Computed values

## CsCl-type SrTe, at 1 GPa
M06-SX results
theoretical band-gap energy: 1.03 eV
observed: SrTe (Fm-3m) at ambient pressure: smallest direct gap 3.6 eV (optical spectroscopy)

## 6H-SiC, +1.8% [11-20]/[1-100] shear strain
DFT-HSE06 results
theoretical band-gap energy: 2.78 eV
observed: unstrained SiC (6H, P63mc): band gap 3.03 eV (0 K, indirect)

## Xe (Im-3m)
HSE06+D3 results
theoretical band-gap energy: 7.38 eV
observed: Xe (Fm-3m): band gap 9.33 eV (limit of the j=3/2 exciton series)

## Nb-Mo compound Nb2Mo5 (C2/m), biaxially strained by +3% in the (001) plane, cell otherwise fixed
DFT-HSE06 results
theoretical band-gap energy: 0.00 eV

## NbMnIn (P63/mmc)
DFT-r2SCAN results
theoretical band-gap energy: 0.00 eV

## Rb2AgLaCl6 (rubidium silver lanthanum chloride) (Fm-3m)
HSE06@PBE results
theoretical band-gap energy: 4.84 eV

## Mg2Cd5STe6 (Cm)
DFT-HSE06 results
theoretical band-gap energy: 1.76 eV

## ordered Hf0.5Zr0.5Si (P4/mmm), +3% [100] uniaxial strain, lateral dimensions fixed
DFT-r2SCAN results
theoretical band-gap energy: 0.00 eV

## C2H2N2O (Pnma), at 1 GPa
GW (G₀W₀@HSE06) results
theoretical band-gap energy: 7.70 eV

## Ni-Hf compound NiHf (P31m)
DFT-HSE06 results
theoretical band-gap energy: 0.00 eV

## Mg-Pd-In compound Mg4Pd3In (P4/mmm), under uniaxial strain of -2.4% in the [001] direction
HLE17 results
theoretical band-gap energy: 0.00 eV

## LaAlTiO5 (lanthanum aluminum titanium oxide) (C2/c), cell parameters taken from LaAlSiO5
DD-r²SCANH results
theoretical band-gap energy: 6.12 eV

## C6F15P (R-3), at 6 GPa
DFT-r2SCAN results
theoretical band-gap energy: 5.06 eV

## ordered InP0.4As0.6 (I-4m2)
DFT-HSE06 results
theoretical band-gap energy: 0.76 eV
observed: InP0.4As0.6 (alloy, F-43m): band gap 0.79 eV (film, 77 K, photoluminescence)

## KMg4PAs2 (P4/mmm)
DFT-HSE06 results
theoretical band-gap energy: 1.81 eV

## LiLaO2 (lithium lanthanum oxide) (P4/nmm), cell parameters taken from LiYO2
DFT-PBEsol results
theoretical band-gap energy: 0.66 eV

## ZrTi2WC4 (C2/m)
HISS results
theoretical band-gap energy: 0.00 eV

## Pb7STe6 (C2/m)
DFT-r2SCAN results
theoretical band-gap energy: 0.94 eV

## V3B2 (vanadium boride) (P4/mbm), +1.6% (001) biaxial strain
SCAN results
theoretical band-gap energy: 0.00 eV
observed: unstrained V3B2 (P4/mbm): band gap 0 eV (metallic, no gap)

## PbGeSi (P-3m1), +2.4% (0001) biaxial strain
HSEsol+SOC results
theoretical band-gap energy: 0.00 eV

## Zr-Ni-Al compound Zr5Ni4Al (P4/m)
LDA (VWN) results
theoretical band-gap energy: 0.00 eV

## C2As2F12N2Te4 (P2_1/c), at 4 GPa
rVV10 results
theoretical band-gap energy: 1.18 eV

## hexagonal Al4SiC4, under uniaxial strain of -2% in the [0001] direction
r²SCANh results
theoretical band-gap energy: 2.04 eV
observed: unstrained Al4SiC4 (hexagonal wurtzite-type Al4SiC4, P63mc): band gap 2.5 eV (phase modulated spectroscopic ellipsometry)

## HgIn4As4Se (R3m)
DFT-HSE06 results
theoretical band-gap energy: 0.28 eV

## TiMoCo3Pt3 (P-4m2)
PBEsol+DMFT results
theoretical band-gap energy: 0.00 eV

## Zr2TiGa3 (P4/mmm)
HSE12s results
theoretical band-gap energy: 0.00 eV

## Zr2Li3Ga (Fmmm)
DFT-PBEsol results
theoretical band-gap energy: 0.00 eV

## Ag2CeN2 (silver cerium nitride) (P-3m1), +2.4% (0001) biaxial strain
HSEsol results
theoretical band-gap energy: 0.73 eV

## Ba2IrAu (R3m), -2.4% biaxial strain in the (0001) plane
mTASK results
theoretical band-gap energy: 0.00 eV

## CoPtCu5 (R3m), +2.4% biaxial strain in the (0001) plane, other dimensions held
DFT-r2SCAN results
theoretical band-gap energy: 0.00 eV

## BeCd3S4 (I-42m)
r²SCAN-L results
theoretical band-gap energy: 1.90 eV

## Lu-Rh-In compound LuRhIn5 (P4/mmm), cell parameters taken from ScRhIn5
LDA+U+SOC results
theoretical band-gap energy: 0.00 eV